First-principles data

[rev-vdW-DF2] ordered MoSe0.5Te1.5 (space group No. 187), (0001) plane strained biaxially by -1%: volume per atom = 23.7 Å^3/atom
[PBE+D3(BJ)] SnS2, nanosheet: average in-plane Young's modulus of the sheet = 69.63 N/m
[rev-vdW-DF2] FeB2N3 (space group R32), -2.4% biaxial strain in the (0001) plane: net magnetic moment μ = 0.17 μB per atom
[PBE+D3(BJ)] ordered W0.5Mo0.5S1.5Se0.5 (space group No. 156), under uniaxial strain of -3% in the [0001] direction: calculated band gap Eg = 0.55 eV
[PBEsol] LiCaP (space group No. 189), (0001) plane strained biaxially by +2% (remark: without LO-TO splitting): highest optical phonon frequency at Γ = 383 cm⁻¹
[PBE] SnO2 (space group No. 136), using the WO2 cell parameters: calculated direct band gap = 1.664 eV [expt.: unstrained SnO2 (rutile, P42/mnm): band gap = 3.7 eV (0 K)]
[MACE-MPA-0 (machine-learned potential)] Ta3Nb4WC4 (space group No. 156) (remark: without LO-TO splitting): highest optical phonon frequency at Γ = 606 cm⁻¹
[optB88-vdW] ordered InP0.25As0.5Sb0.25 (space group No. 38), +4.5% shear, axes [001] and [100]: energy relative to the unstrained structure = 5.623 meV atom⁻¹, τ = 1.310 GPa
[PBEsol] BaSrTi2O6 (space group Cm), +4.5% shear strain between [100] and [010]: calculated direct band gap = 2.453 eV [expt.: BaSrTi2O6 (alloy, Pm-3m): smallest direct gap = 3.96 eV (film, optical transmittance)]
[PBE] ordered W0.5Mo0.5N (space group No. 156), (10-10) plane strained biaxially by +2% (remark: doubtful): mean Fermi speed = 3.466 10⁵ m/s
[PBE] Ti2Si3C5 (space group No. 160), using the Zr2Si3C5 cell parameters (remark: without LO-TO splitting): highest optical phonon frequency at Γ = 711 cm⁻¹
[LDA (VWN)] ScAl3O6 (space group R-3): calculated direct band gap = 5.106 eV
[MACE-MPA-0+D3(BJ) (machine-learned potential)] ZrS3 (space group No. 11), (001) plane strained biaxially by -2% (remark: without LO-TO splitting): highest optical phonon frequency at Γ = 490 cm⁻¹ [expt.: unstrained ZrS3 (P21/m): highest zone-centre phonon = 529 cm⁻¹ (298 K, Ag mode, Raman)]
[PBEsol] Ni5Ge3 (space group No. 15), under uniaxial strain of -2% in the [001] direction: longest center-to-vertex distance in the Ni coordination polyhedron = 2.887 Å, average transverse strain = 0.665 %
[PBEsol] ZrMoGeSi3 (space group No. 38), -2.25% strain along [100], no Poisson relaxation: avg. NN distance rNN = 2.644 Å, shortest bond length from Mo to its first coordination sphere = 2.654 Å, longest center-to-vertex distance in the Mo coordination polyhedron = 2.754 Å
[SevenNet-0 (machine-learned potential)] Ti2CoPtSi2 (space group No. 11), under uniaxial strain of +1.2% in the [100] direction: volume per atom = 14.0 Å^3/atom
[rev-vdW-DF2] ZnSn2GeO4 (space group No. 8), at 2 GPa (remark: doubtful): hole effective mass (harmonic mean over directions) = 2.138 m_0
[vdW-DF-cx] BeCaO2 (space group I-42d) (remark: doubtful): effective mass of electrons = 2.83 m_0
[non-SCC DFTB+LJ (tight binding)] MoS2, nanosheet, +1.5% in-plane uniaxial strain perpendicular to the shortest lattice vector: lowest zone-center optical phonon frequency (negative if imaginary) = 478.7 cm⁻¹
[PBE] MnAu2 (space group No. 139), at 5 GPa: volume per atom = 16.3 Å^3/atom
[PET-OMat-S (machine-learned potential)] LiIrAu (space group No. 74), under uniaxial strain of -1.2% in the [100] direction: volume per atom = 17.8 Å^3/atom
[rSCAN] ordered In0.5Ga0.5Se (space group No. 187) (remark: doubtful: it includes the strain energy of another functional's geometry): enthalpy of formation = -0.66 eV atom⁻¹
[RPBE] LaAl4 (space group No. 139): volume per atom = 21.8 Å^3/atom
[TPSS] Hf2VN3 (space group No. 10): average DOS within approximately ±0.4 eV of the Fermi level = 0.352 states/eV per atom, spin polarisation of the electronic states near the Fermi level = 14.03 %, highest spin moment of any atom = 1.514 μ_B
[MACE-MPA-0 (machine-learned potential)] ordered CdS0.5Se0.5 (space group No. 156): c44 = 11.96 GPa, Voigt-Reuss-Hill Poisson ratio ν_VRH = 0.358, polycrystalline longitudinal elastic wave velocity vl = 3.561 km s⁻¹, transverse acoustic velocity vT in polycrystalline form = 1.675 km s⁻¹, Debye temperature from elastic constants = 184.3 K
[PBE] In2NAs (space group No. 31), (001) plane strained biaxially by +1.2%: a = 3.915 Å, cell length b = 7.140 Å, c-axis lattice parameter = 6.295 Å, crystal density = 6.012 g/cc, avg. NN distance rNN = 2.320 Å, shortest bond length from In to its first coordination sphere = 2.202 Å
[PBE0] delafossite CuAlO2 (space group No. 166): calculated direct band gap = 4.751 eV
[r2SCAN+rVV10] SnPtS4 (space group No. 164): hole effective mass (harmonic mean over directions) = 0.977 m_0
[PBE] Pb2TiSnO6 (space group No. 123): volume per atom = 13.3 Å^3/atom
[RPBE] YRu2Si2 (space group No. 139), at 12 GPa: volume per atom = 15.9 Å^3/atom
[r2SCAN] ordered Si1.5Ge1.5N4 (space group No. 5): crystal density = 4.727 g/cc, avg. NN distance rNN = 1.760 Å, a = 9.355 Å, cell length b = 6.633 Å, c-axis lattice parameter = 6.572 Å, interaxial angle β in the conventional cell = 134.5 deg
[EAM (force field)] TiTaCo3Al3 (space group No. 25) (remark: doubtful: it relaxed to a cell whose proportions differ from the given one's by over 8%): volume per atom = 14.5 Å^3/atom